First-principles data

At the r²SCAN level, rhombohedral TlPb2SbTe4 (#166) shows a density of 7.42 g/cm³, an energy above competing phases of 14 meV/atom, a cohesive energy of 2.78 eV/atom and a states at Fermi level of 0.01 per eV per atom.
At the r2SCAN+U+rVV10 level, monoclinic Cr(OH)Cl2·H2O (#8) shows a calculated band gap of 2.34 eV.
At the GGA-PBE level, K4Cr3F12 (P4/mmm) shows a net magnetic moment of 0.53 μB/atom.
According to r²SCAN, tetragonal disilicon dinitride oxide (#84) has a volume of 13.6 Å³/atom. Experimentally, Si2ON2 (Cmc21) has a volume of 11.81 Å³/atom (diffraction).
At the r²SCAN level, Zr3Be2C3 (R3m) shows a formation energy of -0.74 eV/atom.
According to r²SCAN, K2TlRhF6 (R3) has a formation energy of -2.40 eV/atom.
At the r²SCAN level, cubic BiRhSe (#198) shows a density of 10.19 g/cm³, an energy above competing phases of -103 meV/atom and a cohesive energy of 3.89 eV/atom. Measurements on BiRhSe (P213) find a density of 10.47 g/cm³ (pyrite type, 298 K, ordered, X-ray density).
According to r²SCAN, trigonal K2NaAlAs2O6 (#164) has a calculated least direct gap of 4.17 eV.
According to r2SCAN+U+rVV10, trigonal RbNiWCl6 (#149) (remark: the magnetic order is undecided) has a largest atomic moment of 1.92 μB, a magnetisation of 0.05 T and a lead of parallel spins over the best other order of -19 meV per magnetic atom.
At the GGA-PBE level, rhombohedral NaCeS2 (#166) shows a largest atomic moment of 0.95 μB, a magnetisation of 0.12 T and a lead of parallel spins over the best other order of 0.0 meV per magnetic atom.
According to r²SCAN, tetragonal YAu2Ge2 (#139) has a volume of 19.8 Å³/atom.
According to HSE, triclinic Mo3Si2O13 (#1) has a calculated band gap of 3.05 eV.
According to r²SCAN, Li2Hg3Cd6S9 (P1) has a net magnetic moment of 0.00 μB/atom.
At the HSE level, cubic perovskite rubidium magnesium fluoride shows a net magnetic moment of 0.00 μB/atom.
According to GGA-PBE, tetragonal BaCr2P2 (#139) has a net magnetic moment of 0.00 μB/atom.
According to r2SCANh, tetragonal Li2CaAs2 (#139) has a net magnetic moment of 0.00 μB/atom.
At the r2SCAN+rVV10 level, triclinic thallium antimony sulfide (#2) shows a bulk modulus of 24 GPa.
At the GGA-PBE level, cubic Ti2NbMo (#225) shows a shear modulus of 9 GPa and a Young's modulus of 25 GPa.
According to DD-RSH-CAM with spin-orbit coupling, rhombohedral CsZn4P3 (#166) has a calculated band gap of 1.18 eV.
According to r²SCAN, tetragonal WCo (#123) has a net magnetic moment of 0.00 μB/atom.
According to r²SCAN, zirconium thallium carbide MAX phase has a density of 8.93 g/cm³, a cohesive energy of 6.02 eV/atom and a states at Fermi level of 0.28 per eV per atom. In the lab, Zr2TlC (P63/mmc) shows a density of 9.17 g/cm³ (M2AX (211 MAX phase), theoretical density from lattice parameters).
According to r2SCAN+rVV10, tetragonal Ta2Se (#129) has a net magnetic moment of 0.00 μB/atom.
According to r2SCAN+U, cubic beryllium chromate (#216) has a volume of 17.5 Å³/atom.
At the r2SCAN+U level, monoclinic NiOsO3(OH) (#9) shows a calculated least direct gap of 0.59 eV.